{"compound": "akimotoite (MgSiO3)", "space_group": "R-3", "measured": "bulk modulus 212 GPa (ilmenite, 300 K)", "method": "SCAN", "B_0 [GPa]": 216}
{"compound": "cubic LiI", "measured": "bulk modulus 17.1 GPa (NaCl structure, 298 K, adiabatic)", "method": "B3LYP", "B_0 [GPa]": 18}
{"compound": "Eu", "space_group": "#229", "measured": "Eu (bcc, Im-3m): bulk modulus 8.3 GPa (300 K)", "method": "DFT (r2SCAN)", "B_0 [GPa]": 15}
{"compound": "Zn4Si2O7(OH)2·H2O", "space_group": "#44", "measured": "bulk modulus 70 GPa (hemimorphite, isothermal, Birch-Murnaghan fit with pressure derivative fixed at 4, X-ray diffraction)", "method": "revPBE", "B_0 [GPa]": 73}
{"compound": "orthorhombic ZrCaO3", "space_group": "#62", "measured": "bulk modulus 154 GPa", "method": "rVV10", "B_0 [GPa]": 153}
{"compound": "wurtzite-derived BeSiN2", "method": "hybrid DFT (HSE06)", "B_0 [GPa]": 240}
{"compound": "alpha-Cr2O3", "measured": "bulk modulus 238 GPa (eskolaite, isothermal)", "method": "DFT (r2SCAN)", "B_0 [GPa]": 233}
{"compound": "B20 CoSi", "measured": "bulk modulus 207 GPa", "method": "r²SCAN+D3", "B_0 [GPa]": 257}
{"compound": "Mn4Be3Si3O12S", "space_group": "#218", "measured": "bulk modulus 111 GPa (helvite, single crystal, single-crystal compression)", "method": "MS2", "B_0 [GPa]": 122}
{"compound": "ZnBaF4", "space_group": "#36", "method": "r²SCANh", "B_0 [GPa]": 63}
{"compound": "defect stannite In2HgTe4", "measured": "bulk modulus 29.9 GPa (defect stannite, single crystal, 77 K or room temperature, ultrasonic pulse superposition)", "method": "hybrid DFT (HSE06)", "B_0 [GPa]": 25}
{"compound": "chalcopyrite ZnGeAs2", "space_group": "I-42d", "method": "revPBE+D3", "B_0 [GPa]": 70}
{"compound": "zinc-blende GaSb", "space_group": "#216", "measured": "bulk modulus 56 GPa (polycrystal, 298 K)", "method": "B3LYP", "B_0 [GPa]": 44}
{"compound": "Al2MgO4 spinel", "space_group": "#227", "measured": "bulk modulus 199 GPa (single crystal, 295 K, Brillouin scattering)", "method": "r²SCAN+D4", "B_0 [GPa]": 203}
{"compound": "CsCl-type CsBr", "measured": "bulk modulus 16.7 GPa", "method": "PBE0", "B_0 [GPa]": 13}
{"compound": "B2 CdTm", "method": "SCAN", "B_0 [GPa]": 69}
{"compound": "cubic NaClO3", "measured": "bulk modulus 26 GPa (single crystal, 298 K, from single-crystal elastic constants)", "method": "DFT-LDA", "B_0 [GPa]": 38}
{"compound": "monazite CePO4", "measured": "bulk modulus 121 GPa (polycrystal)", "method": "revPBE", "B_0 [GPa]": 90}
{"compound": "zinc-blende GaP", "measured": "bulk modulus 88 GPa (zincblende)", "method": "PET-MAD, Reuss's bound at 300 K, on a structure that the potential relaxed and DFT didn't", "B_0 [GPa]": 76}
{"compound": "Li2O", "space_group": "Fm-3m", "measured": "bulk modulus 82 GPa (300 K, from elastic constants by inelastic neutron scattering)", "method": "DFT (PBEsol)", "B_0 [GPa]": 83}
{"compound": "zinc-blende CdSe", "measured": "CdSe (wurtzite, P63mc): bulk modulus 53 GPa", "method": "B3LYP", "B_0 [GPa]": 45}
{"compound": "orthorhombic OsB2", "space_group": "#59", "measured": "bulk modulus 365 GPa (X-ray diffraction under pressure)", "method": "PBE0", "B_0 [GPa]": 341}
{"compound": "C", "space_group": "Fd-3m", "measured": "bulk modulus 442 GPa (diamond, isothermal)", "method": "vdW-DF-cx", "B_0 [GPa]": 440}
{"compound": "fcc Au", "measured": "bulk modulus 172 GPa", "method": "optB88-vdW", "B_0 [GPa]": 142}